Simulation summary

| formula | space group | case | theory | remark | result | measured |
|---|---|---|---|---|---|---|
| Sb<sub>2</sub>Te<sub>3</sub> | - | sheet, +1% biaxial strain in its plane | DFT (LDA) | - | computed band gap 0.57 eV | - |
| Fe2Co2Au3 | I4mm | - | EAM (force field) | doubtful: it relaxed to a cell whose proportions differ from the given one's by over 8%; without LO-TO splitting | highest zone-center phonon frequency 257 cm⁻¹ | - |
| As<sub>8</sub>Te<sub>9</sub> | R-3m | - | PBE+D4 | - | density of states within about 0.4 eV of the Fermi level 0.183 states/eV per atom | - |
| B1 PbS | - | - | TPSS | without LO-TO splitting | highest zone-center phonon frequency 80 cm⁻¹ | highest zone-centre phonon 65 cm⁻¹ (at 300 K) |
| zinc blende AlAs | - | - | PET-MAD-S 1.6 (machine-learned potential) | - | volume 22.9 Å³ per atom | volume 22.67 Å³/atom (diffraction) |
| KBiO2 | R-3m | - | HSE06@PBE | - | computed band gap 1.84 eV | - |
| Na5MnO4 | Pmn21 | - | DFT (r2SCAN) | - | net magnetic moment 0.40 μB per atom | - |
| Sc3InAl2N6 | Cm | - | HSEsol | - | computed band gap 2.28 eV | - |